Ag2 Hg1 Se3 Sn1 Te1 in Cm, monoclinic
functional: r2SCAN + spin-orbit coupling
remark: The undoped crystal's own electrons and holes change the coefficient by 10 μV/K or more up to 10¹⁹ per cm³ at 300 K, up to 10²⁰ at 600 K and up to 10²⁰ at 900 K, and the second set's often at heavier doping and lower temperature too. Those values, of which some even have their sign reversed, hang on the gap, and on giving electrons and holes the same relaxation time. r2SCAN can close a real gap. HSE06 gives these bands a gap of 0.23 eV
undoped carriers of each sign (300 K): 2e+18 per cm³
undoped carriers of each sign (600 K): 7.9e+18 per cm³
undoped carriers of each sign (900 K): 2e+19 per cm³

As1 In1 Se1 Sn1 in P3m1, trigonal
functional: r2SCAN+rVV10 and r2SCAN
strongest infrared line: 175 cm-1
strongest infrared line's intensity: 285 km/mol
total infrared intensity: 504 km/mol
highest polar longitudinal frequency: 232 cm-1

Ag2IF·H2O in P21
functional: r2SCAN+rVV10
volume: 15.7 Å³/atom

V2O5 in Pbam
functional: r2SCAN
remark: has imaginary modes; without LO-TO splitting
highest zone-center phonon: 1050 cm-1
experiment: V2O5 (layered V2O5 (PDF 41-1426), Pmmn): highest zone-centre phonon = 996 cm⁻¹ (powder, operando Raman spectroscopy)